First-principles data

| crystal | symmetry | system | theory | result | experiment |
|---|---|---|---|---|---|
| L12 Ni3Ge | - | - | r²SCAN | polycrystalline Poisson's ratio ν (Hill average) 0.305; longitudinal wave velocity of the polycrystalline aggregate 6.048 km/s; speed of sound (shear waves, polycrystal) 3.202 km/s; Debye temperature from elastic wave velocities 478.3 K | - |
| c-BP | - | - | PBE+D3 | polycrystalline Poisson's ratio ν (Hill average) 0.125; empirical-model Hv 25.13 GPa; longitudinal wave velocity of the polycrystalline aggregate 11.38 km/s; speed of sound (shear waves, polycrystal) 7.450 km/s; Debye temperature from elastic wave velocities 1074 K | Poisson's ratio 0.19, microindentation hardness 37 GPa (sphalerite, low-temperature form), Debye temperature 985 K |
| cubic TlCaCl3 | Pm-3m | - | LDA | polycrystalline Poisson's ratio ν (Hill average) 0.327; longitudinal wave velocity of the polycrystalline aggregate 3.568 km/s; speed of sound (shear waves, polycrystal) 1.808 km/s; Debye temperature from elastic wave velocities 199.2 K | - |
| ZB GaAs | - | - | r²SCAN | polycrystalline Poisson's ratio ν (Hill average) 0.238; empirical-model Hv 6.964 GPa; longitudinal wave velocity of the polycrystalline aggregate 5.038 km/s; speed of sound (shear waves, polycrystal) 2.954 km/s; Debye temperature from elastic wave velocities 344.2 K | Poisson's ratio 0.24, nanoindentation hardness 8.4 GPa, longitudinal speed of sound 5.2 km/s (293 K), transverse speed of sound 3.35 km/s (300 K), Debye temperature 345 K (cubic, 300 K) |
| cubic LaB6 | Pm-3m | - | r²SCAN | polycrystalline Poisson's ratio ν (Hill average) 0.190; longitudinal wave velocity of the polycrystalline aggregate 8.819 km/s; speed of sound (shear waves, polycrystal) 5.455 km/s; Debye temperature from elastic wave velocities 825.0 K | Poisson's ratio 0.2, Debye temperature 491 K (single crystal, overall value for both sublattices, single-crystal X-ray diffraction) |
| cubic GeTe | - | - | LDA | polycrystalline Poisson's ratio ν (Hill average) 0.189; longitudinal wave velocity of the polycrystalline aggregate 4.389 km/s; speed of sound (shear waves, polycrystal) 2.719 km/s; Debye temperature from elastic wave velocities 301.4 K | GeTe (R3m): Poisson's ratio 0.27 (resonant ultrasound spectroscopy at room temperature), longitudinal speed of sound 3437 m/s; GeTe (rhombohedral, R3m): transverse speed of sound 1.959 km/s (ceramic, 300 K, ultrasonic flaw detector), Debye temperature 215.3 K (ceramic, 300 K, from elastic constants, derived from ultrasonic sound velocities) |
| cubic BaAl2 | Fd-3m | - | r²SCAN | polycrystalline Poisson's ratio ν (Hill average) 0.201; longitudinal wave velocity of the polycrystalline aggregate 4.603 km/s; speed of sound (shear waves, polycrystal) 2.815 km/s; Debye temperature from elastic wave velocities 313.6 K | - |
| C15 CaIr2 | Fd-3m | - | vdW-DF2 | polycrystalline Poisson's ratio ν (Hill average) 0.342; longitudinal wave velocity of the polycrystalline aggregate 4.038 km/s; speed of sound (shear waves, polycrystal) 1.978 km/s; Debye temperature from elastic wave velocities 245.0 K | - |
| cubic Sc3SnC | Pm-3m | keeping the Sc3AlC lattice | GGA-PBEsol | polycrystalline Poisson's ratio ν (Hill average) 0.187; longitudinal wave velocity of the polycrystalline aggregate 6.865 km/s; speed of sound (shear waves, polycrystal) 4.259 km/s; Debye temperature from elastic wave velocities 534.7 K | - |
| cubic TaTi3C4 | Pm-3m | - | GGA-PBEsol | polycrystalline Poisson's ratio ν (Hill average) 0.207; longitudinal wave velocity of the polycrystalline aggregate 8.747 km/s; speed of sound (shear waves, polycrystal) 5.319 km/s; Debye temperature from elastic wave velocities 805.8 K | - |
| cubic TaMo3C4 | Pm-3m | keeping the TaTi3C4 lattice | GGA-PBEsol | polycrystalline Poisson's ratio ν (Hill average) 0.280; longitudinal wave velocity of the polycrystalline aggregate 7.895 km/s; speed of sound (shear waves, polycrystal) 4.366 km/s; Debye temperature from elastic wave velocities 667.1 K | - |
| cubic In2SiF6 | Fm-3m | - | GGA-PBEsol | polycrystalline Poisson's ratio ν (Hill average) 0.420; longitudinal wave velocity of the polycrystalline aggregate 2.639 km/s; speed of sound (shear waves, polycrystal) 0.982 km/s; Debye temperature from elastic wave velocities 130.5 K | - |
| cubic MnFePt6 | Fm-3m | keeping the MnFeNi6 lattice | GGA-PBE | polycrystalline Poisson's ratio ν (Hill average) 0.350; longitudinal wave velocity of the polycrystalline aggregate 6.946 km/s; speed of sound (shear waves, polycrystal) 3.340 km/s; Debye temperature from elastic wave velocities 498.9 K | - |
| cubic TlPbI3 | Pm-3m | - | r²SCAN | polycrystalline Poisson's ratio ν (Hill average) 0.334 | - |
| L12 ScIr3 | Pm-3m | - | LDA | polycrystalline Poisson's ratio ν (Hill average) 0.303; longitudinal wave velocity of the polycrystalline aggregate 5.124 km/s; speed of sound (shear waves, polycrystal) 2.724 km/s; Debye temperature from elastic wave velocities 372.1 K | - |
| rock-salt InN | - | keeping the ScN lattice | r²SCAN+SOC | polycrystalline Poisson's ratio ν (Hill average) 0.284; longitudinal wave velocity of the polycrystalline aggregate 7.204 km/s; speed of sound (shear waves, polycrystal) 3.957 km/s; Debye temperature from elastic wave velocities 582.7 K | unstrained InN (wurtzite, P63mc): Debye temperature 660 K (calorimetric, calorimetry) |
| rock-salt YSb | Fm-3m | - | r²SCAN | polycrystalline Poisson's ratio ν (Hill average) 0.241; longitudinal wave velocity of the polycrystalline aggregate 4.470 km/s; speed of sound (shear waves, polycrystal) 2.611 km/s; Debye temperature from elastic wave velocities 277.5 K | - |
| B1 YBi | - | - | r²SCAN+rVV10 | polycrystalline Poisson's ratio ν (Hill average) 0.245; longitudinal wave velocity of the polycrystalline aggregate 3.728 km/s; speed of sound (shear waves, polycrystal) 2.166 km/s; Debye temperature from elastic wave velocities 227.3 K | - |
| cubic NbN | - | keeping the ZrN lattice | optB88-vdW | polycrystalline Poisson's ratio ν (Hill average) 0.291; longitudinal wave velocity of the polycrystalline aggregate 6.384 km/s; speed of sound (shear waves, polycrystal) 3.464 km/s; Debye temperature from elastic wave velocities 498.9 K | unstrained NbN (Fm-3m): Poisson's ratio 0.26 (sound velocity), Debye temperature 363 K (calorimetric, heat capacity); unstrained NbN (hexagonal epsilon-NbN, P63/mmc): longitudinal speed of sound 8.77 km/s (ceramic, 300 K, ultrasonic interferometry), transverse speed of sound 4.91 km/s (ceramic, 300 K, ultrasonic interferometry) |
| B2 CoAl | Pm-3m | - | GGA-PBE | polycrystalline Poisson's ratio ν (Hill average) 0.247; longitudinal wave velocity of the polycrystalline aggregate 7.277 km/s; speed of sound (shear waves, polycrystal) 4.220 km/s; Debye temperature from elastic wave velocities 616.1 K | Debye temperature 630 K (calorimetric, adiabatic low-temperature calorimetry) |
| rock-salt SiC | - | - | LDA | polycrystalline Poisson's ratio ν (Hill average) 0.165; longitudinal wave velocity of the polycrystalline aggregate 11.81 km/s; speed of sound (shear waves, polycrystal) 7.479 km/s; Debye temperature from elastic wave velocities 1226 K | SiC (3C, F-43m): Debye temperature 1200 K; SiC (phase not stated): Poisson's ratio 0.19 (ceramic, sintered), longitudinal speed of sound 12.5 km/s (macroscopically isotropic), transverse speed of sound 7485 m/s, or 7.485 km/s (ceramic) |
| cubic AlAs | Pa-3 | - | LDA | polycrystalline Poisson's ratio ν (Hill average) 0.250; empirical-model Hv 6.800 GPa; longitudinal wave velocity of the polycrystalline aggregate 5.722 km/s; speed of sound (shear waves, polycrystal) 3.301 km/s; Debye temperature from elastic wave velocities 398.9 K | AlAs (F-43m): longitudinal speed of sound 5.7 km/s (approximate, derived from GaAs/AlAs superlattice line frequencies with elastic model, along growth axis, Raman folded acoustic phonons); AlAs (sphalerite, F-43m): microindentation hardness 5 GPa (50 g load), Debye temperature 417 K; AlAs (zincblende, F-43m): Poisson's ratio 0.26 |
| cubic Sr2CaMoO6 | Fm-3m | - | LDA | polycrystalline Poisson's ratio ν (Hill average) 0.322; longitudinal wave velocity of the polycrystalline aggregate 6.612 km/s; speed of sound (shear waves, polycrystal) 3.385 km/s; Debye temperature from elastic wave velocities 474.6 K | - |
| diamond (C) | - | - | GGA-PBEsol | polycrystalline Poisson's ratio ν (Hill average) 0.079; empirical-model Hv 79.67 GPa; longitudinal wave velocity of the polycrystalline aggregate 18.03 km/s; speed of sound (shear waves, polycrystal) 12.19 km/s; Debye temperature from elastic wave velocities 2228 K | Poisson's ratio 0.07 (diamond, 298 K), microindentation hardness 100 GPa (diamond), longitudinal speed of sound 18.2 km/s (cubic), transverse speed of sound 12.8 km/s (diamond), Debye temperature 2240 K (diamond, from elastic constants) |
| half-Heusler ScNiSb | F-43m | - | GGA-PBEsol | polycrystalline Poisson's ratio ν (Hill average) 0.234; longitudinal wave velocity of the polycrystalline aggregate 5.554 km/s; speed of sound (shear waves, polycrystal) 3.275 km/s; Debye temperature from elastic wave velocities 409.9 K | - |
| MgAgAs-type ScAuSn | - | - | r²SCAN | polycrystalline Poisson's ratio ν (Hill average) 0.284; longitudinal wave velocity of the polycrystalline aggregate 4.362 km/s; speed of sound (shear waves, polycrystal) 2.394 km/s; Debye temperature from elastic wave velocities 281.2 K | - |
| cubic GaAl3N4 | P-43m | - | GGA-PBE | polycrystalline Poisson's ratio ν (Hill average) 0.245; empirical-model Hv 17.44 GPa; longitudinal wave velocity of the polycrystalline aggregate 9.332 km/s; speed of sound (shear waves, polycrystal) 5.423 km/s; Debye temperature from elastic wave velocities 807.4 K | - |
| SnSiO4 | F-43m | - | GGA-PBEsol | polycrystalline Poisson's ratio ν (Hill average) 0.403; longitudinal wave velocity of the polycrystalline aggregate 7.322 km/s; speed of sound (shear waves, polycrystal) 2.951 km/s; Debye temperature from elastic wave velocities 352.9 K | - |
| cubic CsMnF3 | - | keeping the CsCdF3 lattice | GGA-PBEsol | polycrystalline Poisson's ratio ν (Hill average) 0.278; speed of sound (shear waves, polycrystal) 2.184 km/s; Debye temperature from elastic wave velocities 277.9 K | - |
| rock-salt LiCl | - | - | GGA-PBE | polycrystalline Poisson's ratio ν (Hill average) 0.218; longitudinal wave velocity of the polycrystalline aggregate 5.451 km/s; speed of sound (shear waves, polycrystal) 3.275 km/s; Debye temperature from elastic wave velocities 418.0 K | Poisson's ratio 0.217 (rock salt, 300 K, Hill average of single-crystal constants, ultrasonic pulse), longitudinal speed of sound 5.256 km/s (rock salt, 295 K, Hill average of single-crystal constants, ultrasonic pulse), transverse speed of sound 3.046 km/s (rock salt, 295 K, Hill average of single-crystal constants, ultrasonic pulse), Debye temperature 422 K |
| cubic RuO2 | Pa-3 | - | r²SCAN | polycrystalline Poisson's ratio ν (Hill average) 0.275; longitudinal wave velocity of the polycrystalline aggregate 8.259 km/s; speed of sound (shear waves, polycrystal) 4.603 km/s; Debye temperature from elastic wave velocities 722.1 K | RuO2 (P42/mnm): Debye temperature 587 K (single crystal, calorimetric, T^3 term of specific heat) |
| cubic Al4Sb3P | P-43m | - | GGA-PBEsol | polycrystalline Poisson's ratio ν (Hill average) 0.273; empirical-model Hv 4.880 GPa; longitudinal wave velocity of the polycrystalline aggregate 5.133 km/s; speed of sound (shear waves, polycrystal) 2.871 km/s; Debye temperature from elastic wave velocities 318.4 K | - |